Computed values

Crystal & Symmetry & Case & Theory & Remark & Result & measured \\
\hline
Ca$_3$Lu$_3$As$_2$PS$_3$ & Cm, monoclinic & - & r²SCAN+D3(BJ) & doubtful & mean electron mass 0.28 electron masses & - \\
C10H4Br2N4S4 & P21/c & at 4 GPa & HSE06+D3(BJ) & - & computed band gap 1.9 eV & - \\
intermetallic YAgPb & P6$_3$/mmc, hexagonal & - & r²SCAN+rVV10 & - & volume 24 Å³ per atom & - \\
ordered HfS$_{1.5}$Se$_{0.5}$ & Fmm2, orthorhombic & under 12 GPa pressure & DFT (r2SCAN) & - & density of states within about 0.2 eV of the Fermi level 0.397 states/eV per atom & - \\
K$_2$TeBr$_4$I$_2$ & C2/m, monoclinic & (010) in-plane biaxial strain of -3% & hybrid DFT (HSE06) & - & computed smallest direct gap 2.711 eV; hole mass (harmonic mean over directions) 1.173 m_e; energy relative to the unstrained cell 2.945 meV/atom; mean in-plane stress, positive in tension -0.480 GPa & - \\
C$_8$H$_{18}$N$_2$O$_4$ & C2/m, monoclinic & under 1 GPa pressure & rVV10 & - & volume 8 Å³ per atom & C8H18N2O4 (C2/m) at ambient pressure: volume = 8.38 Å³/atom (298 K, diffraction) \\
copper silver vanadium oxide (CuAg$_3$V$_4$O$_{12}$) & Immm, orthorhombic & under biaxial strain of +3% in the (001) plane, other dimensions fixed & CHGNet 0.3.0 (machine-learned potential) & - & energy relative to the unstrained cell 25.22 meV/atom; mean in-plane stress, positive in tension 12.19 GPa & - \\
methyl cyanide (C$_2$H$_3$N) & P2$_1$/c, monoclinic & under 1.5 GPa pressure & r²SCAN+D4 & - & volume 9 Å³ per atom & C2H3N (P21/c) at ambient pressure: volume = 9.72 Å³/atom (293 K, diffraction) \\
Tl$_2$Cu$_2$STe & Amm2, orthorhombic & - & SCAN & - & computed smallest direct gap 0.449 eV & - \\
Ta2VFe3 & R-3m & spins 120° order & DFT (r2SCAN) & - & net moment 0.0 μB per atom & - \\
Li3TaS3Te & R3m & - & MACE-MPA-0 (machine-learned potential) & - & shear modulus (Hill average) 7.65 GPa; Young's modulus (Hill average) 19.38 GPa; elastic constant C11 26.53 GPa; elastic constant C12 9.15 GPa; elastic constant C13 9.30 GPa; elastic constant C33 17.79 GPa & - \\
ordered SnSe$_{0.75}$Te$_{0.25}$ & - & freestanding sheet, +0.75% in-plane biaxial strain & HSE12s & - & electron affinity 3.2 eV & - \\
W2MoCo3 & Pmm2 & at 6 GPa & r²SCAN+rVV10 & - & density of states within about 0.2 eV of the Fermi level 1.046 states/eV per atom & - \\
In2TeSe & Ima2 & - & DFT-PBEsol & - & volume 29 Å³ per atom & - \\
Ni$_6$Cu$_2$Sn$_4$BiSb & P1, triclinic & lattice fixed to that of Ni$_6$Au$_2$Sn$_4$BiSb & hybrid DFT (HSE06) & - & density of states within about 0.4 eV of the Fermi level 0.331 states/eV per atom & - \\
copper nickel oxide (CuNiO$_2$) & C2/m, monoclinic & uud spin arrangement & DFT-PBEsol & - & net moment 0.1 μB per atom & - \\
beryllium diphosphide (BeP$_2$) & P2$_1$/c, monoclinic & under 10 GPa pressure & DFT-PBEsol & - & volume 15 Å³ per atom & - \\
MgZnPbMnO6 & R3 & - & PBEsol+SOC & - & net moment 0.3 μB per atom & - \\
manganese palladium silicide (MnPd$_5$Si) & P4/mmm, tetragonal & (001) in-plane biaxial strain of +3.6% & MACE-MPA-0 (machine-learned potential) & - & volume 16 Å³ per atom & - \\
intermetallic Sc$_4$CoCu$_3$ & Pmm2, orthorhombic & - & PET-OMat-S (machine-learned potential) & - & energy of formation -0.3 eV per atom & - \\
Rb$_2$Sn$_2$AsBi & P3m1, trigonal & - & DFT (r2SCAN) & - & bulk modulus 24 GPa & - \\
KNaNpCl6 & Cm & - & DFT-PBEsol & - & volume 29 Å³ per atom & - \\
trifluorophosphine (PF$_3$) & Ama2, orthorhombic & - & LC-ωPBE & - & computed smallest direct gap 13.41 eV & - \\
Ga$_3$BP$_4$ & Amm2, orthorhombic & - & GFN1-xTB (tight binding) & - & shear modulus (Hill average) 41.07 GPa; Young's modulus (Hill average) 105.7 GPa; Poisson's ratio (Hill average) 0.287; Vickers hardness (empirical estimate) 6.202 GPa; longitudinal speed of sound in a polycrystal 6.192 km/s; transverse speed of sound in a polycrystal 3.384 km/s & - \\